Au1 F6 Li1 (R$\bar{3}$), (0001) in-plane biaxial strain of +0.8% by r2SCAN meta-GGA (remark: without LO-TO splitting) => top optical phonon 626 cm-1
Si2 V1 (I4/mmm) by PET-OMat-S (machine-learned potential) (remark: without LO-TO splitting) => top optical phonon 392 cm-1
2H-MoTe2 (P63/mmc), -2% biaxial strain in the (0001) plane by DFT-LDA (remark: without LO-TO splitting) => top optical phonon 295 cm-1; vs experiment: unstrained MoTe2 (P63/mmc): highest zone-centre phonon 290 cm⁻¹ (micro-Raman)
Cu2CaSnSe4 (I-42m) by DFT (PBEsol) (remark: without LO-TO splitting) => top optical phonon 230 cm-1
cubic LuH$_{2}$, -3% (001) biaxial strain, out-of-plane dimension fixed by DFT (PBEsol) (remark: without LO-TO splitting) => top optical phonon 1284 cm-1; vs experiment: unstrained LuH2 (Fm-3m): highest zone-centre phonon 1200 cm⁻¹ (powder, Raman spectroscopy)
Cr1 N2 Ta1 (R$\bar{3}$m) by PET-OMat-S (machine-learned potential) (remark: without LO-TO splitting) => top optical phonon 530 cm-1
Mg4 O8 Si1 Sn1 (P3m1), in the Mg$_{4}$GeSiO$_{8}$ lattice by DFT (PBEsol) (remark: without LO-TO splitting) => top optical phonon 951 cm-1
F4 Ti1 (I4/mmm) by PBE+D3(BJ) (remark: doubtful; without LO-TO splitting) => top optical phonon 678 cm-1
In1 Lu1 N3 Sc1 (Imm2) by PET-MAD-S 1.6+D3(BJ) (machine-learned potential) (remark: without LO-TO splitting) => top optical phonon 560 cm-1
Bi2 Ge1 Te4, 2D slab by MACE-MPA-0 (machine-learned potential) (remark: without LO-TO splitting) => top optical phonon 166 cm-1
Mo1 O6 W1 (P42$_{1}$2) by CHGNet 0.3.0 (machine-learned potential) (remark: doubtful; without LO-TO splitting) => top optical phonon 1049 cm-1
Li2AgHF2 (P-3m1) by PET-MAD-S 1.6 (machine-learned potential) (remark: without LO-TO splitting) => top optical phonon 1010 cm-1
fluorite-type NiSi$_{2}$ by LAK (remark: without LO-TO splitting) => top optical phonon 340 cm-1
O5 Sb1 Ta1 (P2/m) by MACE-MPA-0 (machine-learned potential) (remark: doubtful; without LO-TO splitting) => top optical phonon 889 cm-1
2H-Si by DFT-LDA (remark: without LO-TO splitting) => top optical phonon 508 cm-1; vs experiment: highest zone-centre phonon 516 cm⁻¹ (4-layer polytype, powder, Raman at room temperature)
TeSe (P4/mmm), -2.25% uniaxial strain along [110] by PET-OMAD-S (machine-learned potential) (remark: without LO-TO splitting) => top optical phonon 152 cm-1
As4 Ga3 In1 (Amm2), (001) in-plane biaxial strain of +3% by SevenNet-0 (machine-learned potential) (remark: without LO-TO splitting) => top optical phonon 212 cm-1
WMoSe4 (P-6m2), -1.2% biaxial strain in the (0001) plane by PET-OMAD-S+D3(BJ) (machine-learned potential) (remark: without LO-TO splitting) => top optical phonon 363 cm-1
Al3 Au1 La1 (I4mm) by BLYP (remark: without LO-TO splitting) => top optical phonon 312 cm-1
Bi1 S3 Sb1, 2D slab, biaxially strained in plane by +1.6% by PET-OMat-S (machine-learned potential) (remark: without LO-TO splitting) => top optical phonon 252 cm-1
La2 S2 Te1 (P$\bar{3}$m1) by SevenNet-0 (machine-learned potential) (remark: without LO-TO splitting) => top optical phonon 208 cm-1
Tl2BrCl (P4/mmm) by DFT (PBE) (remark: without LO-TO splitting) => top optical phonon 68 cm-1
Cd1 Hg2 Mg1 S4 (Pmm2) by PET-MAD-S 1.6 (machine-learned potential) (remark: without LO-TO splitting) => top optical phonon 345 cm-1
Ga2 Ge1 O7 Si1 (Cm) by MACE-MPA-0 (machine-learned potential) (remark: without LO-TO splitting) => top optical phonon 1001 cm-1